Simulation summary

Cd2Zn4S3TeSe2 (Cm) by MACE-MPA-0 (machine-learned potential) => cell volume per atom 24.7 Å³/atom
Hf2Ti2AuZn (Cm) by PET-OMat-S (machine-learned potential) => cell volume per atom 18.5 Å³/atom
TlGaSeTe (Fmmm) by GGA-PBEsol => cell volume per atom 27.6 Å³/atom
W2MoSi6 (C222) by GGA-PBEsol => cell volume per atom 13.3 Å³/atom
Cu3TaSeS3 (R3m) by PET-OMAD-S+D3(BJ) (machine-learned potential) => cell volume per atom 19.2 Å³/atom
3C-GaP by GGA-PBE => cell volume per atom 21.3 Å³/atom [measured: volume 20.24 Å³/atom (diffraction)]
Bi<sub>2</sub>O<sub>2</sub>Te (I4/mmm) by GGA-PBE => cell volume per atom 21.2 Å³/atom
NiCu<sub>2</sub> (Immm) by r²SCAN => cell volume per atom 11.0 Å³/atom
rhombohedral BiFeO3 (R3c) by PET-OMat-S (machine-learned potential) (remark: not the ground state) => cell volume per atom 12.9 Å³/atom [measured: volume 12.48 Å³/atom (diffraction)]
Rh3Pt (Pm-3m) by PET-OMat-S (machine-learned potential) => cell volume per atom 14.4 Å³/atom
KRbSn<sub>2</sub>O<sub>3</sub> (R-3m) by GGA-PBEsol => cell volume per atom 22.1 Å³/atom
ZrLi (P4/nmm) by GGA-PBEsol => cell volume per atom 20.9 Å³/atom
Ti2WSi3Ge3 (C2) by r²SCAN => cell volume per atom 14.6 Å³/atom
TaWSi<sub>4</sub> (Cmmm) by SevenNet-l3i5 (machine-learned potential) => cell volume per atom 14.2 Å³/atom
Pt<sub>4</sub>Si<sub>3</sub>Ge (Pm) by GGA-PBEsol => cell volume per atom 15.2 Å³/atom
Pd<sub>3</sub>BiSbSe<sub>2</sub> (C2/m) by PET-OMAD-S (machine-learned potential) => cell volume per atom 20.7 Å³/atom